Q: What does DFT-PBEsol give for SnSi5C6 (space group P-4m2, no. 115) (remark: doubtful)?
A: The electron effective mass m* is 0.29 m_0.

Task: estimate the r2SCAN+rVV10 result for MnCrF6 (space group R-3).
Answer: cell volume per atom 11.4 Å3/atom

Task: estimate the r2SCAN+D3(BJ) result for ReNbS4 (space group R3m, no. 160) (remark: doubtful: it includes the strain energy of another functional's geometry).
Answer: formation energy per atom -0.86 eV per atom

Q: What does PBEsol+DMFT give for TiV2CrC4 (space group R3m, no. 160)?
A: The theoretical E_gap is 0.00 eV.

Q: What does DFT (LDA) give for bromoform (CHBr3) (space group P63, no. 173)?
A: The electron effective mass m* is 1.32 m_0.

Q: What does DFT-r2SCAN give for Mo10B4AsP (space group I422, no. 97) (ε_[100] = -2%, uniaxial)?
A: The cell volume per atom is 12.5 Å3/atom.

Q: What does DFT-PBEsol give for WPd3 (space group Pm-3n) (on the lattice of WNi3)?
A: The G_VRH is 134.0 GPa, the Young's modulus E in the Hill approximation is 378.3 GPa, the elastic tensor component C11 is 1277 GPa, the elastic tensor component C12 is 430.7 GPa, the elastic tensor component C44 is 45.87 GPa and the ν_VRH is 0.411.

Task: estimate the r2SCAN+rVV10 result for TeO2 (space group C2/c, no. 15).
Answer: cell volume per atom 15.2 Å3/atom
In the lab, TeO2 (P41212) shows a volume of 14.70 Å³/atom (diffraction).

Task: estimate the DFT-PBEsol result for CsK2I3 (space group P-3m1, no. 164).
Answer: harmonic mean of the directional hole effective masses 1.149 m_0, G_VRH 5.47 GPa, Young's modulus E in the Hill approximation 14.14 GPa, elastic tensor component C11 17.96 GPa and elastic tensor component C12 6.27 GPa

Q: What does DFT-HSE06 give for Lu6WO12 (space group R-3)?
A: The formation energy per atom is -3.45 eV per atom.

Q: What does PET-OMat-S+D3(BJ) (machine-learned potential) give for Zn6S5Te (space group C2)?
A: The G_VRH is 31.17 GPa, the Young's modulus E in the Hill approximation is 81.38 GPa, the ν_VRH is 0.305, the polycrystalline longitudinal sound velocity is 4.952 km/s, the transverse sound velocity vt of the polycrystalline aggregate is 2.622 km/s and the Debye temperature from elastic constants is 317.5 K.

Task: estimate the PET-OMAD-S (machine-learned potential) result for La4Zn3 (space group R-3, no. 148).
Answer: formation energy per atom -0.33 eV per atom

Task: estimate the rev-vdW-DF2 result for Hf2SnS4Se2 (space group P3m1, no. 156) (+0.75% (0001) biaxial strain).
Answer: median optical transition energy 4.002 eV, strain energy Es 1.125 meV per atom and mean biaxial stress (tension positive) 1.101 GPa

Task: estimate the DFT-r2SCAN result for LiLaSe2 (space group R-3m, no. 166).
Answer: electron effective mass m* 0.51 m_0

Task: estimate the r2SCAN+D3(BJ) result for TiSnS2Se2 (space group P-3m1).
Answer: theoretical E_gap 0.37 eV

Q: What does DFT-HSE06 give for SnSe (space group I4/m, no. 87) (under an applied pressure of 1 GPa)?
A: The theoretical E_gap is 1.25 eV.
Measurements on SnSe (orthorhombic distorted rock salt) at ambient pressure find a band gap of 0.9 eV (300 K, indirect).